Computed values

1. AuAg2Sn (space group I-4m2): r2SCAN meta-GGA lattice constant a 4.376 Å, lattice constant c 7.902 Å
2. PtPd5GeSi2 (space group Amm2), Cd substituting for Pd (site 3 of 3), 1 in 20: r2SCAN meta-GGA lattice constant a 3.612 Å, lattice constant b 11.23 Å, lattice constant c 6.554 Å, mean distance from the doped site to its 11 nearest neighbours 2.831 Å, change in volume per atom 0.815 %
3. YMn7O12 (space group Im-3), Pt-on-Mn substitution (4-fold site), 1 of 14 replaced: DFT (PBEsol) (remark: not the ground state) lattice constant a 7.343 Å, mean distance from the doped site to its 4 nearest neighbours 1.994 Å, change in volume per atom 0.985 %
4. La2YPt4Ga3 (space group C222): DFT (PBEsol) lattice constant a 5.953 Å, lattice constant b 6.071 Å, lattice constant c 11.26 Å
5. Fe3O4 (space group Cmcm), Ir substituting for Fe (site 1 of 2), 1 in 18: r2SCAN meta-GGA (remark: not the ground state; doubtful: the cells may differ in a second way, such as a distortion that only some of them made, so their differences needn't come from the stated change) lattice constant a 2.962 Å, lattice constant b 9.751 Å, lattice constant c 9.724 Å, mean distance from the doped site to its 6 nearest neighbours 2.056 Å, change in volume per atom 2.077 %
6. TlFeSe2 (space group C2/m): r2SCAN meta-GGA (remark: not the ground state; doubtful) lattice constant a 12.02 Å, lattice constant b 5.251 Å, lattice constant c 7.061 Å, density 7.081 g/cm³, mean distance to the nearest neighbour 2.464 Å, β of the conventional cell 118.3 ° [lab value: a = 11.968, b = 5.48, c = 7.095 Å (powder X-ray diffraction, on the paper's own axes)]
7. AgCd2AlTe4 (space group I-42m), Co-on-Al substitution, 1 of 4 replaced: r2SCAN meta-GGA lattice constant a 6.425 Å, lattice constant c 12.65 Å, mean distance from the doped site to its 4 nearest neighbours 2.572 Å, change in volume per atom -0.927 %
8. Ba2CuO4 (space group I4/mmm): r2SCAN meta-GGA lattice constant a 4.010 Å, lattice constant c 12.91 Å, density 6.435 g/cm³, mean distance to the nearest neighbour 2.161 Å, shortest distance between two atoms 1.897 Å [lab value: Ba2CuO4 (I4/mmm): a = 3.85, c = 14.6 Å (film)]